Formula & Space group & System & Functional & Remark & Result & measured \\
\hline
Pt2SSe5Ta & #8 & - & optB86b-vdW & - & DOS within ~0.2 eV of EF 0.442 states/eV per atom & - \\
Hf3O8Si & #215 & neutral V_O (3-fold site), 48-atom host supercell, chemical potentials taken from the elemental phases & HSE06 & doubtful & E_f 6.33 eV & - \\
B2CoFeNi2 & #8 & - & r2SCAN & - & unit-cell edge length a 7.010 angstrom; b 4.186 angstrom; c-axis lattice parameter 5.006 angstrom & - \\
MnO4W & #63 & neutral V_O (3-fold site), 36-atom host supercell, chemical potentials taken from the elemental phases & optPBE-vdW & not the ground state; doubtful: it includes the strain energy of another functional's geometry & E_f 5.39 eV & - \\
GeLaNPd & #129 & (100) slab, 3.9-Å-thick slab & r2SCAN & - & average nearest-neighbor distance ⟨dNN⟩ 2.156 angstrom; slab thickness between the outermost nuclei 2.585 angstrom; minimum interatomic distance 1.952 angstrom & - \\
OScZr3 & #166 & Hf_Zr, substitution level 1/21 & r2SCAN & - & unit-cell edge length a 6.427 angstrom; c-axis lattice parameter 7.881 angstrom; ⟨dNN⟩ (dopant site, 2-fold coordination) 2.236 angstrom; ΔV_atom/V_atom -0.131 % & - \\
Ba2F14Sr2Zn3 & #143 & - & MS-B86bl & doubtful: it includes the strain energy of another functional's geometry & alloy formation enthalpy from the P-62m parent compounds Sr4Zn3F14 and Ba4Zn3F14 2.733 meV per atom & - \\
Te2Ti & #186 & two-dimensional (2D) nanosheet, N = 2 layers & HSE06+D3(BJ) & doubtful: the result may have an error that comes from the set-up or the analysis & work function 4.79 eV & Te2Ti (1T-CdI2 type, P-3m1): work function = 5.5 eV ((001) face, very-low-energy electron diffraction) \\
NbO12Ti5 & #12 & neutral V_Ti (site 3 of 3), 36-atom host supercell, chemical potentials taken from the elemental phases & MACE-MPA-0 (machine-learned potential) & - & E_f 7.96 eV & - \\
MgHgTe2 & C2/c & As substituting for Te, 1 in 16 & r²SCAN+D3(BJ)-ATM & doubtful: the cells may differ in a second way, such as a distortion that only some of them made, so their differences needn't come from the stated change & theoretical largest eigenvalue gap in the neighborhood of the Fermi level 1.166 eV & - \\
GaPt4Zn3 & #12 & Tl_Ga, substitution level 1/4 & HSE06 & doubtful: it includes the strain energy of another functional's geometry & substitution energy E_sub 1.98 eV & - \\
Ga6S6SeTe2 & #12 & - & LDA & - & DOS within ~0.4 eV of EF 0.253 states/eV per atom & - \\
Sc3Fe8Ga & Cm & Pt substituting for Fe (site 1 of 4), 1 in 24 & GAM & - & DOS within ~0.4 eV of EF 0.881 states/eV per atom; spin polarization around the Fermi energy -48.44 %; net spin magnetisation per cell 48.69 μ_B; maximum spin magnetic moment on a single atom 2.551 μ_B & - \\
Bi3SbSc4 & #13 & Pb_Sc (next to 5 Bi and 1 Sb), 4.17% Pb doping & PBEsol & - & DOS within ~0.4 eV of EF 0.236 states/eV per atom & - \\
AgSSeY & #4 & - & PBEsol & - & unit-cell edge length a 4.175 angstrom; b 6.525 angstrom; c-axis lattice parameter 6.524 angstrom & - \\
Bi2SSb4Te8 & #8 & two-dimensional (2D) nanosheet, 1L & rVV10 & - & valence band maximum below the vacuum level 5.27 eV & - \\